DFT results

PBE+U run on triclinic RbK2VO4 (P-1, No. 2) finished: unit-cell edge length a = 6.308 angstrom, cell length b = 6.317 angstrom, c-axis length = 8.043 angstrom
PBE+U run on triclinic MnCu2V2O8 (P-1, No. 2) finished: unit-cell edge length a = 5.342 angstrom, cell length b = 6.251 angstrom, c-axis length = 6.480 angstrom
GGA-PBEsol run on orthorhombic B4N3As (Pmm2, No. 25), under biaxial strain of +0.5% in the (100) plane finished: unit-cell edge length a = 2.738 angstrom, cell length b = 5.661 angstrom, c-axis length = 3.914 angstrom, D_calc = 4.384 g/cm3, ⟨dNN⟩ = 1.652 angstrom, minimum first-shell coordination distance d_min of B = 1.570 angstrom
GGA-PBEsol run on monoclinic ordered Ta0.5Nb0.5SbO5 (Pm, No. 6), under biaxial strain of -2.4% in the (001) plane finished: unit-cell edge length a = 6.589 angstrom, cell length b = 3.732 angstrom, c-axis length = 7.787 angstrom, D_calc = 6.092 g/cm3, ⟨dNN⟩ = 1.921 angstrom, minimum first-shell coordination distance d_min of Nb = 1.863 angstrom
GGA-PBEsol run on Ba2NdNbO6 (C2/m) finished: unit-cell edge length a = 10.36 angstrom, cell length b = 5.985 angstrom, c-axis length = 6.052 angstrom, D_calc = 6.594 g/cm3, ⟨dNN⟩ = 2.162 angstrom, angle β between the conventional lattice vectors a and c = 125.3 °; vs lab value: b = 6.045 Å (X-ray powder diffraction, on the paper's own axes); Ba2NdNbO6 (Fm-3m): density 6.534 g/cm³
r²SCAN run on monoclinic ordered W0.5Mo0.5O3 (P2_1, No. 4) finished: unit-cell edge length a = 3.931 angstrom, cell length b = 7.432 angstrom, c-axis length = 7.539 angstrom, D_calc = 5.665 g/cm3, ⟨dNN⟩ = 1.780 angstrom, angle β between the conventional lattice vectors a and c = 90.04 °
GGA-PBE run on pseudobrookite-type magnesium dititanate, under biaxial strain of +1% in the (001) plane finished: unit-cell edge length a = 3.792 angstrom, cell length b = 9.912 angstrom, c-axis length = 10.04 angstrom, D_calc = 3.521 g/cm3, ⟨dNN⟩ = 1.911 angstrom, minimum first-shell coordination distance d_min of O = 1.824 angstrom; vs lab value: MgTi2O5 (Cmcm): a = 3.745, b = 9.728, c = 9.99 Å (diffraction, on the paper's own axes); unstrained MgTi2O5 (Cmcm): density 3.58 g/cm³
PBE+D3(BJ) run on 3R-WS2 (R3m), at 3 GPa finished: unit-cell edge length a = 3.135 angstrom, c-axis length = 17.51 angstrom, D_calc = 8.288 g/cm3, ⟨dNN⟩ = 2.398 angstrom, minimum first-shell coordination distance d_min of S = 2.398 angstrom, largest S–ligand distance in the first coordination shell = 2.399 angstrom; vs lab value: WS2 (3R, R3m) at ambient pressure: a = 3.158, c = 18.49 Å, density 7.73 g/cm³
GGA-PBE run on monoclinic ordered Zr0.6Ti0.4N (C2/m, No. 12), under biaxial strain of -3% in the (100) plane finished: unit-cell edge length a = 9.995 angstrom, cell length b = 4.351 angstrom, c-axis length = 6.848 angstrom, D_calc = 6.797 g/cm3, ⟨dNN⟩ = 2.143 angstrom, minimum first-shell coordination distance d_min of Zr = 2.175 angstrom
GGA-PBEsol run on HfZrO4 (P21) finished: unit-cell edge length a = 5.110 angstrom, cell length b = 5.195 angstrom, c-axis length = 5.273 angstrom, D_calc = 8.030 g/cm3, ⟨dNN⟩ = 2.079 angstrom, angle β between the conventional lattice vectors a and c = 99.61 °
LDA run on tetragonal GeP2Te4 (I-4m2, No. 119), at 4 GPa finished: unit-cell edge length a = 5.501 angstrom, c-axis length = 10.91 angstrom, D_calc = 6.485 g/cm3, ⟨dNN⟩ = 2.719 angstrom, average P-site bond length (6 nearest neighbors) = 2.740 angstrom
GGA-PBE run on monoclinic MoCrSb4 (P2, No. 3), under biaxial strain of -2% in the (010) plane finished: unit-cell edge length a = 6.027 angstrom, cell length b = 3.349 angstrom, c-axis length = 6.867 angstrom, D_calc = 7.608 g/cm3, ⟨dNN⟩ = 2.692 angstrom, minimum first-shell coordination distance d_min of Cr = 2.684 angstrom
GGA-PBEsol run on hexagonal Ni6Si2Ge (P-6, No. 174), at 15 GPa (remark: doubtful: the k-mesh, or the interpolation on it, may be too coarse) finished: unit-cell edge length a = 6.358 angstrom, c-axis length = 2.643 angstrom, largest Ni–ligand distance in the first coordination shell = 2.643 angstrom
GGA-PBEsol run on rhombohedral IrNiSi4 (R-3m, No. 166), at 2.5 GPa finished: unit-cell edge length a = 3.899 angstrom, c-axis length = 19.13 angstrom, D_calc = 7.186 g/cm3, ⟨dNN⟩ = 2.351 angstrom, average Ir-site bond length (8 nearest neighbors) = 2.422 angstrom
PBE+D3(BJ) run on trigonal ordered In0.25Ga0.75Te (P3m1, No. 156), -1% axial strain in the [1-100] direction finished: unit-cell edge length a = 4.109 angstrom, c-axis length = 16.83 angstrom, D_calc = 5.594 g/cm3, ⟨dNN⟩ = 2.624 angstrom, minimum first-shell coordination distance d_min of In = 2.613 angstrom, largest In–ligand distance in the first coordination shell = 2.817 angstrom
GGA-PBE run on tetragonal V8CN (P4/mmm, No. 123), at 3 GPa finished: unit-cell edge length a = 3.935 angstrom, c-axis length = 7.850 angstrom, D_calc = 5.923 g/cm3, ⟨dNN⟩ = 2.123 angstrom, minimum first-shell coordination distance d_min of C = 1.968 angstrom, largest C–ligand distance in the first coordination shell = 1.979 angstrom
PBE+U run on K2In2V2O7 (P1) finished: unit-cell edge length a = 5.468 angstrom, cell length b = 5.470 angstrom, c-axis length = 7.254 angstrom
LDA run on tetragonal Mn3FeNi12 (P4/mmm, No. 123) finished: unit-cell edge length a = 3.454 angstrom, c-axis length = 13.84 angstrom, D_calc = 9.301 g/cm3, ⟨dNN⟩ = 2.438 angstrom, minimum first-shell coordination distance d_min of Mn = 2.442 angstrom, largest Mn–ligand distance in the first coordination shell = 2.463 angstrom
GGA-PBE run on monoclinic ordered Ge0.5Si0.5O2 (P2_1, No. 4), +2% axial strain in the [100] direction finished: unit-cell edge length a = 5.181 angstrom, cell length b = 5.115 angstrom, c-axis length = 7.133 angstrom, D_calc = 2.894 g/cm3, ⟨dNN⟩ = 1.673 angstrom, minimum first-shell coordination distance d_min of O = 1.624 angstrom
PBE+U run on GdOF (Fddd) finished: unit-cell edge length a = 7.583 angstrom, cell length b = 8.983 angstrom, c-axis length = 11.00 angstrom
GGA-PBEsol run on HfSn2SiO8 (Cmmm), -1.5% biaxial strain in the (001) plane finished: unit-cell edge length a = 6.432 angstrom, cell length b = 6.488 angstrom, c-axis length = 6.240 angstrom, D_calc = 7.296 g/cm3, ⟨dNN⟩ = 1.902 angstrom, minimum first-shell coordination distance d_min of Sn = 2.043 angstrom
GGA-PBEsol run on tetragonal ScCu2 (I4/mmm, No. 139) finished: unit-cell edge length a = 3.254 angstrom, c-axis length = 8.259 angstrom, D_calc = 6.534 g/cm3, ⟨dNN⟩ = 2.642 angstrom
GGA-PBE run on trigonal SnGe5 (P3m1, No. 156), at 3 GPa finished: unit-cell edge length a = 4.115 angstrom, c-axis length = 10.11 angstrom, D_calc = 5.399 g/cm3, ⟨dNN⟩ = 2.485 angstrom, minimum first-shell coordination distance d_min of Ge = 2.452 angstrom, largest Ge–ligand distance in the first coordination shell = 2.637 angstrom
GGA-PBEsol run on tetragonal ordered Mg0.5Zn0.5O (P-4m2, No. 115), at 4 GPa finished: unit-cell edge length a = 3.224 angstrom, c-axis length = 4.421 angstrom, D_calc = 4.397 g/cm3, ⟨dNN⟩ = 1.951 angstrom
GGA-PBE run on cubic indium(III) nitride, +1% axial strain in the [111] direction finished: unit-cell edge length a = 5.048 angstrom, D_calc = 6.654 g/cm3, ⟨dNN⟩ = 2.184 angstrom, minimum first-shell coordination distance d_min of In = 2.184 angstrom, largest In–ligand distance in the first coordination shell = 2.191 angstrom, strain averaged over the two transverse directions = -0.234 %; vs lab value: unstrained InN (3C, F-43m): a = 4.98 Å (298 K); unstrained InN (cubic, F-43m): density 6.97 g/cm³ (X-ray)
GGA-PBE run on trigonal ordered Mg0.5Zn0.5Se (P3m1, No. 156), under biaxial strain of +2.4% in the (0001) plane finished: unit-cell edge length a = 4.246 angstrom, c-axis length = 6.671 angstrom, D_calc = 3.947 g/cm3, ⟨dNN⟩ = 2.532 angstrom, minimum first-shell coordination distance d_min of Zn = 2.490 angstrom, largest Zn–ligand distance in the first coordination shell = 2.563 angstrom
GGA-PBE run on AgLiTaNbO6 (R3), +2% uniaxial strain along [0001] finished: unit-cell edge length a = 5.404 angstrom, c-axis length = 14.34 angstrom, D_calc = 6.657 g/cm3, ⟨dNN⟩ = 1.975 angstrom, minimum first-shell coordination distance d_min of Li = 2.140 angstrom, largest Li–ligand distance in the first coordination shell = 2.336 angstrom
GGA-PBEsol run on tetragonal YH2F (P4/mmm, No. 123), at 1.5 GPa finished: unit-cell edge length a = 4.182 angstrom, c-axis length = 4.276 angstrom, D_calc = 2.441 g/cm3, ⟨dNN⟩ = 2.103 angstrom, minimum first-shell coordination distance d_min of H = 2.091 angstrom, largest H–ligand distance in the first coordination shell = 2.091 angstrom
GGA-PBEsol run on monoclinic ordered Sc0.6Ga0.2Al0.2N (Cm, No. 8) finished: unit-cell edge length a = 10.22 angstrom, cell length b = 3.087 angstrom, c-axis length = 7.504 angstrom, D_calc = 4.863 g/cm3, ⟨dNN⟩ = 2.122 angstrom, angle β between the conventional lattice vectors a and c = 119.5 °
GGA-PBEsol run on ZrNCl (zirconium nitride chloride), free-standing 2D crystal finished: unit-cell edge length a = 3.582 angstrom, ⟨dNN⟩ = 2.321 angstrom, distance between the outermost atomic planes = 6.170 angstrom
r²SCAN run on InAlPSb (R3m), -2% biaxial strain in the (0001) plane finished: unit-cell edge length a = 4.191 angstrom, c-axis length = 21.05 angstrom, D_calc = 4.582 g/cm3, ⟨dNN⟩ = 2.473 angstrom, minimum first-shell coordination distance d_min of P = 2.356 angstrom, largest P–ligand distance in the first coordination shell = 2.567 angstrom
GGA-PBE run on cubic CuPdNiGa (F-43m, No. 216), at 2.5 GPa finished: unit-cell edge length a = 5.911 angstrom, D_calc = 9.597 g/cm3, ⟨dNN⟩ = 2.559 angstrom, minimum first-shell coordination distance d_min of Ga = 2.559 angstrom, largest Ga–ligand distance in the first coordination shell = 2.559 angstrom, volumetric change = -1.499 %